DFT results

| crystal | space group | system | theory | remark | result | lab value |
|---|---|---|---|---|---|---|
| CdHg2TeSe2 | Cmc21 | - | r²SCAN+rVV10 | - | bulk modulus 49 GPa | - |
| RuNbB | Pmma | - | r²SCAN | - | volume 12.2 Å³/atom | - |
| MgB4 | Pnma | - | r²SCAN+rVV10 | - | mean linear thermal expansion at 300 K in the full quasi-harmonic approximation by r2SCAN 6.1 10⁻⁶/K; share of the positive part of the expansion at 300 K that modes with a negative Grüneisen parameter cancel, by r2SCAN 0.00 % | - |
| Mn8Ge | Fmmm | - | r²SCAN+rVV10 | - | shear modulus 42 GPa; Young's modulus 106 GPa | - |
| ZnMg2As2 | P3m1 | - | G0W0 with spin-orbit coupling | - | calculated band gap 1.33 eV | - |
| AuCu3-type Ir3U | - | - | r²SCAN | - | volume 16.4 Å³/atom | volume = 16.45 Å³/atom (diffraction) |
| TaBa2O4 | I4/mmm | - | r²SCAN, from the optical spectrum | - | plasma energy of the free electrons 3.40 eV | - |
| (0001)-oriented CuPt2 surface | P-3m1 | - | r²SCAN | - | work function 5.67 eV | - |
| Sr3In11 | Immm | - | r²SCAN | - | density 6.36 g/cm³; energy above competing phases 7 meV/atom; cohesive energy 2.69 eV/atom; states at Fermi level 0.38 per eV per atom | - |
| (112)-oriented RhNbGe surface | Pnma | - | r²SCAN | - | surface energy 2.02 J/m2 | - |
| AgCdGaTe3 | Cc | - | a fit to the RPA's screening (on r²SCAN's bands) | - | inverse range of the screening 1.15 Å⁻¹ | - |
| TaInS2 | P-6m2 | gap: HSE06, wavelength: 248, period: 100, width: 30, height: 150 | an index that was given by hand | with an index that was given by hand | wire-grid extinction ratio at 248 nm 41.9 dB; wire-grid transmittance at 248 nm 42 %; film's refractive index n at 248 nm 2.73; film's extinction coefficient k at 248 nm 1.41 | - |